compound & space group & system & functional & remark & calculated direct gap E$_{g}$^dir [eV] & measured \\
\hline
FeSi-type osmium monosilicide & P2$_{1}$3 & structure relaxed at the r²SCAN level & DD-r2SCANH & - & 0.89 & band gap 0.34 eV (direct) \\
HoN & Fm-3m & - & BEEF-vdW & 4f levels left out & 0.59 & HoN (Fm-3m): smallest direct gap 1.48 eV (film, optical spectroscopy) \\